DFT results

According to PBEsol, Lu2Si2O7 [C2/m, no. 12] (at 3 GPa) has a calculated direct gap E_g,dir of 4.696 eV. In experiments on Lu2Si2O7 (C2/m) at ambient pressure, the optical gap is 7.15 eV (10 K, exciton peak in synchrotron VUV luminescence excitation).

According to LDA, Si2HCl5 [P21/c] (+2.4% uniaxial strain along [001]) has an average electron effective mass of 2.34 m_e.

According to HSE06, GaCuNi2 [P4/mmm, no. 123] (remark: without LO-TO splitting) has a top zone-centre optical mode of 271 cm^-1.

At the WC level, TlSrBa2O [P4/mmm, no. 123] shows a calculated E_g of 0.00 eV.

According to PBEsol, Al3Cu3MoNb [Pmm2, no. 25] (uniaxial [001] strain of -2.4%) has an atomic volume of 14.0 Å3/atom.

At the OFR2 level, Al7LiSr2 [P-4m2, no. 115] (remark: doubtful) shows a N(E) within ~0.2 eV of E_F of 0.327 states/eV per atom.

At the AM05 level, Ru4OsCrV6 [Immm, no. 71] (remark: doubtful: it includes the strain energy of another functional's geometry) shows an E_f of -0.24 eV atom⁻¹.

According to SCAN+rVV10, WTiRb2N4 [I-4, no. 82] has an orientationally averaged effective hole mass (harmonic average) of 0.692 m_e.

At the r2SCAN+rVV10 level, ScBiO3 [R3c, no. 161] shows a calculated direct gap E_g,dir of 3.570 eV.

At the BLYP level, YGe2 [I41/amd] (+2% biaxial strain in the (001) plane) shows a N(E) within ~0.2 eV of E_F of 0.344 states/eV per atom.

According to r2SCAN, RuFe2Cr [I-4m2, no. 119] (remark: doubtful: it includes the strain energy of another functional's geometry) has a ΔE relative to I4/mmm of -11.22 meV atom⁻¹.

According to r2SCAN, AlHf3N [Cmcm, no. 63] has an atomic volume of 16.6 Å3/atom.

At the HISS level, hexagonal MoTe2 ((11-20)-plane biaxial strain: -0.75%) shows a calculated direct gap E_g,dir of 1.438 eV and an orientationally averaged effective hole mass (harmonic average) of 1.081 m_e. In experiments on unstrained MoTe2 (P63/mmc), the smallest direct gap is 1.06 eV (spectroscopic ellipsometry).

According to HSE06, In2Sb7 [P-31m, no. 162] has a calculated E_g of 0.00 eV.

According to PBEsol+SOC, MoAg4 [I4/m] has a N(E) within ~0.2 eV of E_F of 0.598 states/eV per atom, a largest on-site spin moment of 2.004 Bohr magnetons and a maximum absolute local orbital moment of 0.070 Bohr magnetons.

At the vdW-DF2 level, ZnSr3 [P4/mmm, no. 123] ((001)-plane biaxial strain: +2%) shows an atomic volume of 43.7 Å3/atom.

At the r2SCAN+D3(BJ) level, UCs2O4 [I4/mmm, no. 139] (+2.25% (001) biaxial strain, out-of-plane dimension fixed) shows an elastic strain energy of 10.44 meV atom⁻¹ and an average in-plane stress (σ_xx + σ_yy)/2 (tensile > 0) of 3.414 GPa.

At the PBEsol level, RhC6N6H3 [P-31m, no. 162] ((0001)-plane biaxial strain: -2.4%) (remark: doubtful) shows an average electron effective mass of 1.92 m_e.

At the PBEsol+D3 level, ZnGaInO4 [R3m, no. 160] (+1.5% (10-10) biaxial strain, out-of-plane dimension fixed) shows an orientationally averaged effective hole mass (harmonic average) of 1.083 m_e.

According to HSE06+BSE, Ga4CaO7 [C2/c, no. 15] (uniaxial [100] strain of +2.4%) has a n(589 nm) with excitonic effects of 1.879.

At the WC level, Mg2Cu4SiGeS6Se2 [Cm] (at 20 GPa) shows an average electron effective mass of 0.40 m_e.

According to LDA, LiNbWO6 [P-421m] (remark: doubtful: it includes the strain energy of another functional's geometry) has an E_f of -2.75 eV atom⁻¹.

According to MACE-MPA-0 (machine-learned potential), Cr2Nb2Ti3 [C2/m, no. 12] has an E_f of 0.07 eV atom⁻¹.

According to r2SCAN, ScYCO [R-3m, no. 166] has an E_f of -2.06 eV atom⁻¹.

At the HSE06 level, MgSnSe2 [Pmc21, no. 26] shows a crystal density of 3.848 g/cm3, a mean nearest-neighbour distance of 2.587 Å, a cell parameter a of 4.165 Å, a b of 9.672 Å, a cell length c of 6.447 Å and a mean distance between the tin site and the 3 closest atoms of 2.743 Å.

At the r2SCAN level, SrB6 [Pm-3m, no. 221] (uniaxial [110] strain of -2.25%) shows an elastic strain energy of 4.091 meV atom⁻¹ and a uniaxial stress (tension positive) of -5.484 GPa.

At the SevenNet-0 (machine-learned potential) level, Fe2NbV3 [P4/mmm, no. 123] (remark: doubtful: it relaxed to a cell whose proportions differ from the given one's by over 8%) shows an arithmetic mean of the Voigt and Reuss shear moduli of 25.70 GPa, a modulus of elasticity (Hill average) of 73.67 GPa, an elastic stiffness constant C11 of 229.2 GPa, an elastic stiffness constant C12 of 182.2 GPa, an elastic stiffness constant C13 of 169.1 GPa and an elastic stiffness constant C33 of 187.4 GPa.

At the r2SCAN level, AlMo3C2 MAX phase shows an elastic stiffness constant C33 of 375.5 GPa, an elastic stiffness constant C44 of 115.4 GPa, a Hill-averaged Poisson ratio of 0.291, a polycrystalline longitudinal sound velocity of 7.022 km/s, a shear sound speed (polycrystalline) of 3.814 km/s and a θ_D from the mean sound velocity of 546.9 K.

At the OFR2 level, Ti2NbSb [Ama2] (-0.75% biaxial strain in the (001) plane) shows a N(E) within ~0.2 eV of E_F of 1.343 states/eV per atom.

At the r2SCAN level, GaNiHf [P-62m, no. 189] (uniaxial ε_[0001] = +3%, ε_⊥ = 0) shows a mean nearest-neighbour distance of 2.572 Å, a distance from gallium to the closest atom in its first coordination shell of 2.476 Å and a longest Ga–neighbour distance in the first coordination sphere of 2.564 Å.

At the PBEsol+DMFT level, Ir3Fe [Pm-3m, no. 221] (uniaxial ε_[110] = +2.25%, ε_⊥ = 0) shows a maximum long-time d-shell magnetic moment in the paramagnetic phase of 1.023 Bohr magnetons, a maximum instantaneous local moment of a d shell of 2.122 Bohr magnetons and a quasiparticle mass enhancement of 1.528.

At the N12-SX level, Sn2VSe6 [C2/m, no. 12] (remark: doubtful: the k-mesh, or the interpolation on it, may be too coarse) shows a net magnetic moment μ of 0.13 μB/atom.